Computed values

[GGA-PBEsol] tetragonal LaBaF5 (P4/mmm, No. 123): V/N = 15.1 Å^3/atom
[HSE] monoclinic Zr3Mn2S8 (C2/m, No. 12): V/N = 22.0 Å^3/atom
[r²SCAN] orthorhombic Pb4S3Te (Fmmm, No. 69): V/N = 28.7 Å^3/atom
[PET-OMAD-S (machine-learned potential)] Nb4InB2P (P-6m2): V/N = 15.1 Å^3/atom
[GGA-PBEsol] tetragonal Nb4O5 (P4_2/nmc, No. 137): V/N = 11.6 Å^3/atom; vs measured: volume = 11.83 Å³/atom (diffraction)
[r²SCAN] orthorhombic Si8C2SnGe5 (Fmm2, No. 42): V/N = 18.7 Å^3/atom
[GGA-PBEsol] orthorhombic SnGePb5Si (P222, No. 16): V/N = 34.9 Å^3/atom
[PET-OMat-S (machine-learned potential)] VRu3Ge2 (P4/mmm): V/N = 13.9 Å^3/atom
[GGA-PBEsol] trigonal Nb2ZrBaO8 (P-3m1, No. 164): V/N = 17.9 Å^3/atom
[SevenNet-0 (machine-learned potential)] tetragonal SmSF (P4/nmm, No. 129): V/N = 17.5 Å^3/atom; vs measured: volume = 17.29 Å³/atom (diffraction)
[MACE-MPA-0 (machine-learned potential)] monoclinic Al2ScY3N6 (C2/m, No. 12): V/N = 12.7 Å^3/atom
[r²SCAN] tetragonal Ga2InAlAs4 (P-42m, No. 111): V/N = 24.1 Å^3/atom